With r2SCAN meta-GGA, we obtain for HfO2: monoclinic HfO2 with 1 Mg and 1 O added, in charge state +2, structure e8fab4 an energy difference ΔE with respect to the starting configuration of 0.06 eV. With r2SCAN meta-GGA, we obtain for Pb3(AsO4)2 (R-3m, #166) a formation energy of -1.43 eV/atom. When Pb3(AsO4)2 (phase not stated) is measured, the formation enthalpy is -1780.2 kJ/mol (single crystal, 298.15 K). With VASP (LAK), we obtain for a layer of SiGe grown on Si2Ge5Sn that is strained by −1.6% (remark: positive if it keeps its carrier in the second material) a valence band discontinuity of 0.300 eV and a conduction band discontinuity of 0.0171 eV. With r2SCAN+rVV10, we obtain for the (001) facet of Yb4Sb2O (I4/mmm, #139) a WF of 2.51 eV. With r2SCAN meta-GGA, we obtain for the tungsten boride WB3 (C2/m, #12) a cell volume per atom of 9.1 Å³ per atom. Calculations on NbIO6 (R-3, #148) with r2SCAN meta-GGA yield a density ρ of 5.28 g/cm3, a formation energy ΔEcp relative to the most competing phases of 39 meV per atom and a crystal binding energy relative to isolated atoms of 4.42 eV/atom. With DFT-LDA, we obtain for pyrochlore Lu2Ge2O7 (Fd-3m) a total magnetic moment per atom of 0.00 Bohr magnetons per atom. With DFT (PBE), we obtain for Rh6InGe4 (P-6m2) a formation energy of -0.47 eV/atom. With VASP (PBEsol with hybrid band edges), we obtain for MoSe2 with Nb impurities at 10^18.5 cm⁻³, grown at 1100 °C under conditions corresponding to 0.7 on a scale from anion-poor (0) to anion-rich (1) a log10 of the p-type carrier density in 1/cm³ of 17.67 and a chemical-potential supersaturation of -1.19 eV. With RPBE, we obtain for the (001) facet of palladium cadmium phosphide Pd5CdP (P4/mmm, #123) a ΔE_H (RPBE) of -0.28 eV. With our DFT code (r2SCAN), we obtain for ZnTe with As impurities at 10^18.35 cm⁻³, grown at 950 °C under conditions corresponding to 0.25 on a scale from anion-poor (0) to anion-rich (1) (remark: in holes, at the solubility limit) a log10 doping limit (cm⁻³) of 20.41. Calculations on the (103) facet of rubidium palladium phosphide RbPd2P2 (I4/mmm, #139) with r2SCAN meta-GGA yield a WF of 3.99 eV. Calculations on the (001) surface of BaOs2AsP (P4/mmm) with r2SCAN meta-GGA yield a γ_surf of 0.59 J/m^2. Calculations on PbSn(BO3)2 (R-3, #148) with HSE06 hybrid DFT yield a theoretical electronic band gap of 4.90 eV. With r2SCAN meta-GGA, we obtain for the Gd-Cu compound GdCu2 (P6/mmm, #191) a max. atomic moment of 7.12 μ_B, a saturation magnetisation μ_0M_s of 0.00 T, a Fermi-level spin polarization magnitude of 0.0 % and a ferromagnetic stabilization energy relative to the lowest competing magnetic order of -11 meV per magnetic atom. Calculations on the S defect in Al46B2N48 (+1% strain) with VASP (PBEsol, Makov-Payne) yield an ε(+/−) depth of 0.162 eV, an effective Hubbard U of the defect of 0.164 eV and a vertical ionization energy of the defect of 1.07 eV. With PET-MAD, on a structure that it relaxed and DFT didn't, we obtain for the (001) facet of platinum rhodium telluride PtRh2Te2 (Cmcm, #63) an E_ads(O) (MLIP relaxation and energy) of 1.79 eV, an OH adsorption energy from relaxation with a machine-learned potential of 0.69 eV and a ΔE_ads(O) − ΔE_ads(OH) (MLIP energies, MLIP-relaxed geometry) of 1.09 eV. Calculations on the potassium yttrium indium oxide K2YInO4 (P2/m, #10) with HSE06 hybrid DFT yield a theoretical electronic band gap of 4.14 eV. With r2SCAN meta-GGA, we obtain for orthorhombic Ag2SO4 (Fddd) a cell volume per atom of 13.7 Å³ per atom. Measurements on it find a volume of 13.40 Å³/atom (diffraction). With DFT (PBE), we obtain for LaRh3B2 (P6/mmm) a formation energy of -0.66 eV/atom. Calculations on the rubidium aluminum oxide Rb7Al3O8 (I-4m2, #119) with r2SCAN meta-GGA yield a formation energy of -1.95 eV/atom. Calculations on CrB-type CaSi with r2SCAN+rVV10 yield a density ρ of 2.41 g/cm3, a crystal binding energy relative to isolated atoms of 4.14 eV/atom and a DOS(EF) of 0.376 per eV per atom. In experiments on it, the density is 2.39 g/cm³ (orthorhombic, 298 K). Calculations on ZnTe doped to 10^20.47 cm⁻³ with arsenic, grown at 1000 °C in 10^0 bar of hydrogen with the anion chemical potential a fraction 0.22 of the way from the anion-poor to the anion-rich limit, and subsequently annealed at 450 °C with HSE (33% exact exchange) defect energies in mass action yield a log10 of the p-type carrier density in 1/cm³ of 20.12. With an estimate of Eu²⁺'s light (r2SCAN+U ΔSCF and a learned potential's force constants), we obtain for SrSiF6 (R-3m, #166) an est. emission FWHM (Eu²⁺, 300 K) of 213 meV. With r2SCAN meta-GGA, we obtain for Li3Sr3Al2P2 (R3m) a cell volume per atom of 24.0 Å³ per atom. With r2SCAN+rVV10, with faces that PET-OMat relaxed and DFT didn't, we obtain for the potassium barium aluminum telluride KBa2AlTe4 (I-42m, #121) (face: (0 0 1)) a formation energy of a 5 nm nanoparticle (slabs relaxed with an MLIP only) of -1.395 eV/atom. With HSE06 hybrid DFT, we obtain for BaGa2SiTe6 (I222, #23) a theoretical direct band gap of 0.97 eV. With r2SCAN meta-GGA, we obtain for the thorium tungsten oxide ThW2O8 (I4/m, #87) a density ρ of 5.67 g/cm3, a formation energy ΔEcp relative to the most competing phases of 17 meV per atom and a crystal binding energy relative to isolated atoms of 6.84 eV/atom. Calculations on Y2CdS4 thiospinel with r2SCAN+rVV10 yield a total magnetic moment per atom of 0.00 Bohr magnetons per atom. Calculations on RbGeI3 (P212121) with r2SCAN+rVV10 yield a density ρ of 4.40 g/cm3, a formation energy ΔEcp relative to the most competing phases of 13 meV per atom and a crystal binding energy relative to isolated atoms of 2.73 eV/atom. Calculations on the magnesium nickel silicide Mg2NiSi (P63/mmc, #194) with r2SCAN meta-GGA yield a density ρ of 3.49 g/cm3, a formation energy ΔEcp relative to the most competing phases of 175 meV per atom, a crystal binding energy relative to isolated atoms of 3.35 eV/atom and a DOS(EF) of 0.34 per eV per atom. With r2SCAN meta-GGA, we obtain for V3GeC (Cmcm) a density ρ of 6.63 g/cm3, a formation energy ΔEcp relative to the most competing phases of -3 meV per atom, a crystal binding energy relative to isolated atoms of 5.64 eV/atom and a DOS(EF) of 0.55 per eV per atom.